DFT results

As4 Ca2 Ir3 (P4mm, No. 99), under uniaxial strain of +0.75% in the [001] direction by GGA-PBEsol (remark: doubtful) -> DOS within ~0.2 eV of E_F 0.410 states/eV per atom
Ba1 O8 Si1 V2 (P-3m1, No. 164) by HSE06 hybrid DFT -> calculated minimum vertical band gap 4.467 eV
In4Al2Sb3As3 (P-4m2), +2.4% biaxial strain in the (001) plane by r2SCAN meta-GGA -> reflectance R at λ = 589 nm 37.41 %, RI at 193 nm 0.921, 193 nm extinction coefficient 2.284
CsCl-type IrAl, under uniaxial strain of -0.75% in the [001] direction by OFR2 -> calculated band gap 0.00 eV
Al4 Ce2 Ga1 Si1 (Amm2, No. 38) by SevenNet-l3i5 (machine-learned potential) (remark: doubtful: it relaxed to a cell whose proportions differ from the given one's by over 8%; without LO-TO splitting) -> maximum zone-center phonon frequency (no LO-TO splitting) 315 cm⁻¹
Cl10 H6 Pb4 Si4 (P-1, No. 2), at a pressure of 4.5 GPa by HSE06+D3(BJ) -> calculated band gap 2.25 eV
Cr1 N2 W2 Zr1 (P4mm, No. 99) by GGA-PBEsol -> formation energy -0.71 eV per atom
Ge4 S1 Se2 Te1 (I-42m, No. 121) by PET-OMat-S (machine-learned potential) (remark: doubtful: it relaxed to a cell whose proportions differ from the given one's by over 8%) -> formation energy 0.04 eV per atom
stannic oxide (C2/m, No. 12) by evGW0@PBEsol -> calculated minimum vertical band gap 3.217 eV; vs expt.: SnO2 (P42/mnm): band gap = 3.7 eV (n-type)
Fe1 Ga1 Hf1 Pd1 (I-4m2, No. 119) by GGA-PBEsol -> K_0 169 GPa
C36H32O4 (P-1, No. 2), at a pressure of 2 GPa by PBEsol0 -> calculated band gap 4.85 eV
Al4 Cd1 Y1 (F-43m, No. 216) by SevenNet-0 (machine-learned potential) -> formation energy -0.24 eV per atom
Ag1 Cu1 Fe2 Pt6 (Cm, No. 8) by WC -> magnetization M 0.78 μB/atom
gallium(III) oxide (Pnma, No. 62) by PET-MAD-S 1.6 (machine-learned potential) -> cell volume per atom 11.5 A^3/atom; vs expt.: Ga2O3 (C2/m): volume = 10.44 Å³/atom (273 K, diffraction)
Al2 B1 Cu4 In1 S8 (C2, No. 5), biaxially strained by +1% in the (001) plane by SCAN -> electron effective mass 0.24 m_0
Sr1 Te5 Y4 (R-3m, No. 166) by vdW-DF3-opt2 (remark: doubtful) -> DOS within ~0.2 eV of E_F 0.438 states/eV per atom
La1 O6 Os1 Ra2 (Fm-3m, No. 225) by r2SCAN meta-GGA -> a 8.682 Å, D_calc 8.903 g/cm3, ⟨d_NN⟩ 2.238 Å, shortest Os–neighbor distance in the first coordination shell 1.981 Å, maximum first-shell bond length around osmium 1.981 Å
Ru5Ni (Cmmm) by r2SCAN meta-GGA -> DOS within ~0.2 eV of E_F 0.955 states/eV per atom
Ba1 Cu2 S2 (I4/mmm, No. 139), under uniaxial strain of -1.5% in the [110] direction by PBE0 -> calculated band gap 1.58 eV; vs expt.: unstrained Ba1 Cu2 S2 (α, Pnma): band gap = 2.3 eV
magnesium boron nitride (P4/mmm, No. 123) by SevenNet-l3i5 (machine-learned potential) -> formation energy -0.87 eV per atom
As1 Cu3 S3 Se1 (Ama2, No. 40) by r2SCAN meta-GGA -> D_calc 4.840 g/cm3, ⟨d_NN⟩ 2.278 Å, a 7.504 Å, b 7.580 Å, lattice parameter c 10.63 Å
Ag1 Ga1 Ti1 (P63/mmc, No. 194) by GGA-PBEsol -> lowest zone-centre optic mode frequency (negative when imaginary) 68.62 cm⁻¹
In4 N2 P1 Sb1 (Amm2, No. 38) by r2SCAN meta-GGA -> cell volume per atom 22.1 A^3/atom
Mo5W4Al (P4/mmm) by SevenNet-l3i5 (machine-learned potential) -> K_0 245 GPa
Br4 Cu1 In1 (C2/m, No. 12) by rev-vdW-DF2 (remark: doubtful: the gap is so narrow that the bands may be inverted) -> electron effective mass 0.37 m_0
Al4 Cd1 Se7 (C2/c, No. 15) by GGA-PBEsol -> calculated band gap 0.88 eV
Co3 Pd1 (P-6m2, No. 187) by PET-OMat-S (machine-learned potential) -> K_0 179 GPa
Ag2 Cu4 Pt1 (Imm2, No. 44), under uniaxial strain of +2.4% in the [100] direction by r2SCAN meta-GGA -> a 2.829 Å, b 3.482 Å, lattice parameter c 19.66 Å, D_calc 11.41 g/cm3, ⟨d_NN⟩ 2.582 Å, shortest Ag–neighbor distance in the first coordination shell 2.654 Å
As5 Sb3 Sc10 Te2 (Amm2, No. 38) by MACE-MPA-0 (machine-learned potential) -> lowest zone-centre optic mode frequency (negative when imaginary) 49.24 cm⁻¹
C10H10Br4N2Pt (C2/m, No. 12), +4.5% shear deformation between [001] and [010] by HSE06+D3 -> ⟨d_NN⟩ 1.346 Å, shortest H–neighbor distance in the first coordination shell 1.030 Å, maximum first-shell bond length around hydrogen 1.082 Å
Hf1 Te6 V1 Zr1 (Cm, No. 8), ↑↓↑↓ spin stacking of (010) planes by r2SCAN+D3(BJ) -> DOS within ~0.4 eV of E_F 0.410 states/eV per atom, maximum atom-resolved spin moment 1.936 μB
Co2 Fe1 Sn1 (P4/mmm, No. 123), biaxially strained by -1.6% in the (001) plane by GGA-PBEsol -> cell volume per atom 12.8 A^3/atom